Cs3Sb2Br9 (space group P-3m1)
functional: r²SCAN+rVV10
volume: 36.7 Å^3/atom
observed: volume = 37.80 Å³/atom (diffraction)

cubic CaRuCdH6 (space group F-43m, cubic)
functional: r2SCAN
net spin moment: 0.00 μB per atom

trigonal Zn2Ti4N3 (space group P-3m1, trigonal)
functional: r2SCAN
crystallographic density Dx: 5.76 g cm⁻³
energy relative to competing phases: 53 meV per atom
E_coh: 5.35 eV per atom
D(EF): 0.45 per eV per atom

tetragonal RbBaF3 (space group P4/nmm, tetragonal)
functional: r2SCAN
volume: 19.7 Å^3/atom

hexagonal LaRu3B2(10-11) (space group P6/mmm, hexagonal)
functional: PBE
surface energy per unit area: 1.86 J/m2

trigonal cadmium(II) chloride (space group P-3m1, trigonal)
functional: r²SCAN+rVV10
volume: 24.7 Å^3/atom
observed: CdCl2 (R-3m): volume = 24.94 Å³/atom (diffraction)

rhombohedral Rb2Ca2Mg3(CO3)6 (space group R-3, rhombohedral)
functional: HSE06+D3
computed band-gap energy: 6.31 eV

monoclinic BeInF5 (space group C2/c, monoclinic)
functional: r²SCAN+rVV10
net spin moment: 0.00 μB per atom

tetragonal Ba2TeF2 (space group I4/mmm, tetragonal)
functional: HSE06
computed band-gap energy: 3.20 eV

LaNi2P2 (space group I4/mmm), (001) surface
functional: learned potential, on a structure that it relaxed and DFT didn't
MLIP adsorption energy of C (MLIP-relaxed structure, no DFT relaxation): 3.10 eV
CH3 adsorption energy E_ads by machine-learned force field (MLFF-optimised geometry, not re-optimised with DFT): 0.15 eV
machine-learning force field (MLFF) ΔE_ads(C) − ΔE_ads(CH3) after MLFF relaxation with no DFT refinement: 2.95 eV

4H-SiC, doped with 10^18.4 cm⁻³ Al, grown at 2100 °C with anion share 1 and 10^−1 bar of hydrogen, annealed at 1200 °C
functional: VASP (PBEsol with hybrid band edges)
remark: hydrogen from H2 or its compound with the anion, whichever gives it the lower chemical potential; in holes, at the solubility limit
log10 doping limit (cm⁻³): 17.86

tetragonal Dy5Pd2Sb (space group I4/mcm, tetragonal)
functional: r2SCAN
volume: 25.3 Å^3/atom